{"compound": "Pb2SeS", "space_group": "P4/nmm", "system": "2 + 2 superlattice", "experimental value": "PbS0.5Se0.5 (alloy, Fm-3m): band gap 0.33 eV (300 K)", "method": "HISS", "calculated electronic band gap [eV]": 0.89}
{"compound": "Zr2Ti2IrCu", "space_group": "Pmm2", "system": "2 + 2 superlattice", "method": "r2SCAN meta-GGA", "crystallographic density D_x [g/cm3]": 8.507, "nearest-neighbor distance averaged over all atoms [Å]": 2.729, "unit-cell edge length a [Å]": 3.111, "cell length b [Å]": 10.38, "unit-cell edge length c [Å]": 6.454, "average distance from Ti to its 14 nearest neighbors [Å]": 2.995}
{"compound": "hexagonal NbTaAl", "space_group": "#194", "method": "r2SCAN+rVV10", "remark": "doubtful: it includes the strain energy of another functional's geometry", "formation enthalpy [eV/atom]": -0.21}
{"compound": "SrRhNiSb2", "space_group": "P4/nmm", "method": "GGA-PBEsol", "calculated electronic band gap [eV]": 0.00}
{"compound": "MoIrCo2", "space_group": "Amm2", "method": "MACE-MPA-0 (machine-learned potential)", "volume [Å^3/atom]": 12.8}
{"compound": "CaBi2O4", "space_group": "C2/m", "method": "WC", "energy at which optical absorption first reaches 10 per micrometre [eV]": 3.377, "optical reflectivity at a wavelength of 589 nm [%]": 19.27, "refractive index n (λ = 589 nm)": 2.565, "optical extinction coefficient at a wavelength of 589 nm": 0.005, "refractive index n (λ = 193 nm)": 2.281, "optical extinction coefficient at a wavelength of 193 nm": 1.631}
{"compound": "cubic ZrMnCoPb", "space_group": "#216", "method": "PET-OMat-S (machine-learned potential)", "remark": "not the ground state", "bulk modulus [GPa]": 153}
{"compound": "monoclinic TiWCoAg", "space_group": "#6", "method": "BEEF-vdW", "remark": "doubtful: it includes the strain energy of another functional's geometry", "formation enthalpy [eV/atom]": 0.20}
{"compound": "tetragonal Mn2FeIr2CoAlGa", "space_group": "#115", "system": "2 + 2 superlattice", "method": "r2SCAN+rVV10", "largest on-site spin moment [Bohr magnetons]": 3.507}
{"compound": "Zr2CN", "space_group": "Pmmn", "system": "2 + 2 superlattice", "method": "r2SCAN meta-GGA", "Debye temperature from elastic constants [K]": 728.9}
{"compound": "hexagonal Ti5V", "space_group": "#189", "method": "r2SCAN meta-GGA", "remark": "doubtful: a missing or small moment may come from starting with too little spin, or none", "volume [Å^3/atom]": 16.7}
{"compound": "tetragonal TaNbPd", "space_group": "#127", "system": "1 + 1 superlattice", "method": "r2SCAN meta-GGA", "crystallographic density D_x [g/cm3]": 12.11, "nearest-neighbor distance averaged over all atoms [Å]": 2.658, "unit-cell edge length a [Å]": 6.386, "unit-cell edge length c [Å]": 5.116, "average distance from Ta to its 15 nearest neighbors [Å]": 3.097, "average distance from Nb to its 15 nearest neighbors [Å]": 3.103}
{"compound": "trigonal CaMg2S3", "space_group": "#164", "method": "PET-OMat-S+D3(BJ) (machine-learned potential)", "formation enthalpy [eV/atom]": -1.83}
{"compound": "tetragonal ScCo2Ga2", "space_group": "#139", "method": "GGA-PBEsol", "volume [Å^3/atom]": 14.6}
{"compound": "monoclinic Cu3Ag3Sn2", "space_group": "#11", "system": "2 + 2 superlattice", "method": "r2SCAN meta-GGA", "volume [Å^3/atom]": 16.6}
{"compound": "tetragonal V2CrAl", "space_group": "#131", "method": "r2SCAN meta-GGA", "formation enthalpy [eV/atom]": -0.07}